{"compound": "Cs2HgPo2", "space_group": "C2/m, No. 12", "system": "+1.5% [001] uniaxial strain, lateral dimensions fixed", "method": "GGA-PBEsol", "average nearest-neighbor distance ⟨d_NN⟩ [Å]": 3.216, "d_min(Po–first shell) [Å]": 2.714, "longest Po–X distance (X = first-shell neighbor) [Å]": 2.714}
{"compound": "Ru4ScV3", "space_group": "P4/mmm, No. 123", "method": "GGA-PBEsol", "remark": "without LO-TO splitting", "highest phonon wavenumber at q = 0 (without LO–TO splitting) [1/cm]": 321}
{"compound": "AgMgPt6", "space_group": "Fm-3m, No. 225", "method": "rSCAN", "cell volume per atom [Å³ per atom]": 15}
{"compound": "SbSc2Se", "space_group": "R3m, No. 160", "method": "GGA-PBEsol", "remark": "without LO-TO splitting", "highest phonon wavenumber at q = 0 (without LO–TO splitting) [1/cm]": 243}
{"compound": "CdIn3Mg2Sc6", "space_group": "C2/m, No. 12", "system": "(100) in-plane biaxial strain of -1.2%", "method": "r²SCAN", "a-axis lattice constant [Å]": 10.75, "lattice parameter b [Å]": 6.409, "unit-cell parameter c [Å]": 7.675, "D_calc [g/cc]": 4.880, "average nearest-neighbor distance ⟨d_NN⟩ [Å]": 3.093, "d_min(Cd–first shell) [Å]": 3.074}
{"compound": "AgTaZr", "space_group": "Cmme, No. 67", "method": "PET-OMAD-S (machine-learned potential)", "lowest Γ-point phonon frequency excluding acoustic modes (imaginary reported as negative) [1/cm]": 20.84}
{"compound": "WNi2Au", "space_group": "P4/mmm", "system": "on the lattice of WNi2Cu", "method": "r2SCAN-L", "near-Fermi-level density of states (DOS, window half-width ≈ 0.2 eV) [states/eV per atom]": 0.530, "mean Fermi speed [10⁵ m/s]": 4.734}
{"compound": "HfMo5", "space_group": "P4/mmm, No. 123", "method": "PBEsol+DMFT", "highest long-lived on-site d-electron moment in the paramagnetic (PM) phase [μ_B]": 0.092, "max. instantaneous d moment [μ_B]": 1.756, "effective mass enhancement": 1.090}
{"compound": "Ca4Pt2FeNiN2", "space_group": "I4/mmm", "system": "+0.8% biaxial strain in the (001) plane", "method": "r²SCAN", "cell volume per atom [Å³ per atom]": 18}
{"compound": "RhRuSi2Sr", "space_group": "I-4m2, No. 119", "method": "r²SCAN", "formation energy per atom [eV atom⁻¹]": -0.9}
{"compound": "AlBaO6SrTa", "space_group": "F-43m, No. 216", "method": "TPSS", "remark": "doubtful: it includes the strain energy of another functional's geometry", "energy relative to the composition-weighted average of Sr2AlTaO6 and Ba2AlTaO6 in their Fm-3m forms [meV atom⁻¹]": 7.513}
{"compound": "Br3Sn", "space_group": "C2/m, No. 12", "method": "LDA", "lowest Γ-point phonon frequency excluding acoustic modes (imaginary reported as negative) [1/cm]": 22.62}
{"compound": "La2MgZnN", "space_group": "P4/mmm", "system": "at 3 GPa", "method": "GGA-PBEsol", "near-Fermi-level density of states (DOS, window half-width ≈ 0.2 eV) [states/eV per atom]": 0.695}
{"compound": "AlCu2Ta", "space_group": "P4/mmm, No. 123", "method": "LDA", "B_0 [GPa]": 181}
{"compound": "Ba2CaGeTe4", "space_group": "P2/m, No. 10", "method": "rSCAN", "remark": "doubtful: it includes the strain energy of another functional's geometry", "formation energy per atom [eV atom⁻¹]": -1.4}
{"compound": "chromium disilicide (CrSi2)", "space_group": "Fddd, No. 70", "system": "(001) in-plane biaxial strain of +3%", "method": "AM05", "remark": "without LO-TO splitting", "highest phonon wavenumber at q = 0 (without LO–TO splitting) [1/cm]": 522, "lab value": "unstrained CrSi2 (P6422): highest zone-centre phonon 456 cm⁻¹ (single crystal, 295 K, circularly polarised Raman)"}
{"compound": "AuPtRuTi", "space_group": "Pmmm, No. 47", "method": "r²SCAN", "near-Fermi-level density of states (DOS, window half-width ≈ 0.2 eV) [states/eV per atom]": 0.654, "mean Fermi speed [10⁵ m/s]": 3.381, "Drude ħω_p (rms average over x, y and z) [eV]": 4.185, "direction-averaged ρλ [10⁻¹⁶ Ω m²]": 12.02}
{"compound": "ClFr2I5Mn", "space_group": "I4mm, No. 107", "method": "HSE", "cell volume per atom [Å³ per atom]": 43}
{"compound": "AgAl3Ti2", "space_group": "Cmmm, No. 65", "system": "(010) in-plane biaxial strain of +0.75%", "method": "PET-OMat-S (machine-learned potential)", "remark": "without LO-TO splitting", "highest phonon wavenumber at q = 0 (without LO–TO splitting) [1/cm]": 323}
{"compound": "CuRhScZn", "space_group": "F-43m, No. 216", "method": "GGA-PBEsol", "cell volume per atom [Å³ per atom]": 14}
{"compound": "Ge2N2O", "space_group": "Cmc21, No. 36", "system": "+1% [010] uniaxial strain", "method": "LDA", "E(ε) − E(0) [meV atom⁻¹]": 0.503, "uniaxial stress σ (positive in tension) [GPa]": 1.393}
{"compound": "chalcopyrite lithium indium telluride", "system": "(110) in-plane biaxial strain of +0.8%", "method": "HSE", "theoretical E_g [eV]": 2.2, "lab value": "unstrained LiInTe2 (chalcopyrite, I-42d): band gap 1.46 eV"}
{"compound": "KNa2O3PS", "space_group": "Cm, No. 8", "system": "(001) plane strained biaxially by -1.5%, remaining dimensions unchanged", "method": "r²SCAN", "E(ε) − E(0) [meV atom⁻¹]": 1.839, "direction-averaged in-plane stress σ_ip (positive for tension) [GPa]": -1.246}
{"compound": "CGeSi4", "space_group": "Imm2, No. 44", "method": "PET-OMat-S (machine-learned potential)", "B_0 [GPa]": 101}